Simulation summary

formula	symmetry	system	lab value	method	remark	result
PbAl2ZrO6	P-3m1, No. 164	-	-	r2SCAN+rVV10	-	volume per atom 12 Å³/atom
Hf5S4Se6	P-1, No. 2	As incorporated on the S sublattice (As_S) (site 2 of 2), substitution level 1/8	-	r²SCAN	doubtful: it includes the strain energy of another functional's geometry	energy of substitution 2.9 eV
YPtAg2	I4/mmm	(100) surface, 8.0 Å film	-	HSE	-	theoretical bandgap 0.0 eV
FeBi2F8	C2/m, No. 12	(110) surface plane, thickness t = 11.5 Å	-	r2SCAN+rVV10	-	maximum local spin moment 3.528 μ_B
ZrV2Ru3	P4/mmm, No. 123	(110) surface plane, thickness t = 6.3 Å	-	LDA	-	WF 4.3 eV
Sr4OCl6	P63mc, No. 186	neutral He in an interstitial position (He_i), supercell size: 44 atoms, reference: pure elements	-	r2SCAN+D4	-	formation energy E_f 0.1 eV
β-PtO2	Pnnm	Ge substituting for Pt, 1 in 8	PtO2 (P-3m1): band gap 1.3 eV (film, optical)	r2SCAN+rVV10	-	theoretical largest energy gap near the Fermi level 0.933 eV; theoretical highest occupied to lowest unoccupied eigenvalue gap 0.933 eV
CrSnO4	I-4m2, No. 119	(100) surface plane, thickness t = 5.7 Å	-	r²SCAN	-	surface energy 0.9 J m-2
HfCuGe2	P4/nmm	(100) surface, 9.4 Å film	-	r²SCAN	-	DOS near EF (about ±0.2 eV) 0.469 states/eV per atom
Nb4Ir3Rh	Pmmm, No. 47	neutral Ir vacancy (V_Ir) (next to 4 Ir and 8 Nb), supercell size: 32 atoms, reference: pure elements	-	SOGGA	doubtful: it includes the strain energy of another functional's geometry	formation energy E_f 3.7 eV
Pb4Cd2S3Se3	C2/m	(010) surface, 12.4 Å film	-	r²SCAN	-	surface energy 0.3 J m-2
Mg2Ni3P	P63/mmc, No. 194	(10-10) surface plane, thickness t = 8.5 Å	-	r²SCAN	-	surface energy 1.6 J m-2
Ga4P2AsSb	Pm, No. 6	neutral Ga vacancy (V_Ga) (next to 2 As, 1 P and 1 Sb), supercell of 32 atoms	-	r²SCAN	-	avg. 1NN radial relaxation around the defect (+ outward, − inward) -0.265 Å; largest displacement magnitude among host-lattice atoms 0.767 Å
TiNb3Mo4	Pmmm, No. 47	Ta incorporated on the Nb sublattice (Ta_Nb) (site 1 of 2), substitution level 1/12	-	GGA-PBEsol	-	DOS near EF (about ±0.4 eV) 0.927 states/eV per atom
ScZrP2	R-3m	Ta substituting for Zr, 1 in 7	-	GGA-PBEsol	-	DOS near EF (about ±0.4 eV) 0.371 states/eV per atom
TiCoGe2	P4/nmm, No. 129	(100) surface plane, thickness t = 3.7 Å	-	LDA	-	WF 4.7 eV
GaAl2N2As	P3m1, No. 156	Zn incorporated on the Al sublattice (Zn_Al) (site 3 of 4), substitution level 1/16	-	r²SCAN	-	DOS near EF (about ±0.4 eV) 0.069 states/eV per atom
Mg2AuGa2	C2/m	Hg substituting for Au, 1 in 6	-	HSEsol	-	DOS near EF (about ±0.4 eV) 0.261 states/eV per atom
LaRh2CoB	P2/m, No. 10	-	-	optPBE-vdW	-	DOS near EF (about ±0.4 eV) 0.591 states/eV per atom; degree of spin polarisation around EF -47.26 %; maximum local spin moment 0.685 μ_B
Ba5Ca	Amm2, No. 38	(110) surface plane, thickness t = 9.1 Å	-	LDA	-	DOS near EF (about ±0.2 eV) 1.135 states/eV per atom
Sr2Fe2OSe2F2	I4/mmm	neutral Fe interstitial, 36-atom cell, from the pure elements	-	HSE	doubtful: it includes the strain energy of another functional's geometry	formation energy E_f 3.4 eV
Fe2RhPd	P4/mmm, No. 123	neutral Pd vacancy (V_Pd), supercell of 32 atoms	-	r²SCAN	-	DOS near EF (about ±0.4 eV) 0.653 states/eV per atom; total spin moment per cell 0.001 μ_B; maximum local spin moment 3.409 μ_B
Mo2Se3Te	Pm, No. 6	-	-	rVV10	-	DOS near EF (about ±0.4 eV) 0.340 states/eV per atom
NiNbO4	C2/m, No. 12	(001) surface plane, thickness t = 18.4 Å	-	r²SCAN	-	net magnetization 0.2 μB per atom
Ta3Mo2Fe	P4/mmm	-	-	HISS	-	DOS near EF (about ±0.2 eV) 0.513 states/eV per atom; degree of spin polarisation around EF 6.55 %; maximum local spin moment 2.561 μ_B
NiAl2	Immm, No. 71	(100) surface plane, thickness t = 4.7 Å	-	r²SCAN	doubtful: it includes the strain energy of another functional's geometry	surface energy 1.7 J m-2
Ta2MnRu3	P4/mmm	-	-	r²SCAN	-	volume per atom 15 Å³/atom
SrAl2Ge2O8	P-3	(11-20) surface, 8.0 Å film	-	r²SCAN	-	electron affinity (EA) 3.7 eV
Ti3Rh2In3	P-62m, No. 189	neutral Ti on the In site (Ti_In), supercell of 24 atoms	-	GGA-PBEsol	-	DOS near EF (about ±0.4 eV) 0.867 states/eV per atom
Pd3AuSn	C2/c, No. 15	(001) surface plane, thickness t = 4.6 Å	-	HSE	doubtful: it includes the strain energy of another functional's geometry	surface energy 1.0 J m-2
Zn2InSiAs4	Fmm2, No. 42	-	-	r²SCAN	-	lattice constant a 8.050 Å; lattice parameter b 8.055 Å; unit-cell parameter c 11.45 Å; theoretical density 5.130 g/cm³; mean nearest-neighbour (NN) spacing 2.420 Å; average distance from In to its 4 nearest neighbors 2.627 Å
In3GaAl2Sb6	P2	-	-	DSH	-	theoretical largest energy gap near the Fermi level 0.943 eV; theoretical highest occupied to lowest unoccupied eigenvalue gap 0.943 eV